We ran HSE12 on the (100) face of Rb₂TlBr₃ in Immm (9.5 Å thick) and found that its calculated smallest direct gap is 4.761 eV.

When the (100) face of Li₃NbO₄ (lithium orthoniobate) in I4/mmm (6.1 Å thick) is calculated with HSE06, the calculated smallest direct gap is 3.377 eV.

We ran LDA on the (110) face of B3 lithium chloride (3.8 Å thick) and found that its calculated smallest direct gap is 5.830 eV. As measured, bulk LiCl (Fm-3m) has a band gap of 9.4 eV.

When HfH₂Se₂ in C2/m is calculated with HSE06, the calculated smallest direct gap is 2.309 eV.

When La₂OSe₂ in Cmc2₁ is calculated with HSE06, the calculated smallest direct gap is 3.003 eV.

We ran HSE06 on Ba₂MgF₆ in P3̄m1 and found that its calculated smallest direct gap is 9.730 eV.

We ran r²SCAN on the (010) face of ZrO₂ (zirconium dioxide) in C2/m (7.4 Å thick) and found that its calculated smallest direct gap is 4.062 eV. As measured, bulk ZrO2 (monoclinic, P21/c) has a smallest direct gap of 5.3 eV (electron energy loss spectroscopy).

When the (11-20) surface of Al2AsSb in P3m1 (10.4 Å film) is calculated with HSE12, the calculated smallest direct gap is 2.063 eV.